{"compound": "LiFe6Ge4", "space_group": "No. 166", "system": "+1.5% (0001) biaxial strain", "method": "PET-OMat-S (machine-learned potential)", "energy relative to the unstrained cell [meV/atom]": 5.075, "mean in-plane stress, positive in tension [GPa]": 4.035}
{"compound": "K4NaAgCl6", "space_group": "No. 65", "system": "[010], [001] shear strain component = +2.25%", "method": "PBE", "calculated smallest direct gap [eV]": 3.515}
{"compound": "InAlAsN", "space_group": "No. 25", "system": "-0.75% (001) biaxial strain", "method": "PBE", "mean Fermi velocity [10⁵ m/s]": 7.301, "energy relative to the unstrained cell [meV/atom]": 0.944, "mean in-plane stress, positive in tension [GPa]": -0.969}
{"compound": "GaAlAs2", "space_group": "No. 5", "method": "SCAN", "remark": "doubtful: it includes the strain energy of another functional's geometry", "formation energy [eV/atom]": -0.49}
{"compound": "SnSe", "space_group": "No. 194", "method": "r²SCAN+rVV10", "bulk modulus [GPa]": 52, "observed": "SnSe (alpha-SnSe, GeS type, orthorhombic Pnma): bulk modulus = 31.1 GPa (synchrotron powder XRD in DAC)"}
{"compound": "HfTaMoSi6", "space_group": "No. 3", "method": "PBEsol", "density [g/cm³]": 7.961, "mean distance to the nearest neighbour [Å]": 2.557, "lattice constant a [Å]": 4.757, "lattice constant b [Å]": 6.575, "lattice constant c [Å]": 4.781, "β of the conventional cell [°]": 119.5}
{"compound": "HfSi5C3Ge3", "space_group": "No. 6", "method": "PBEsol", "volume [Å³/atom]": 15.2}
{"compound": "HfTiO4", "space_group": "No. 115", "method": "PBE", "remark": "doubtful", "electron effective mass [m_e]": 1.13}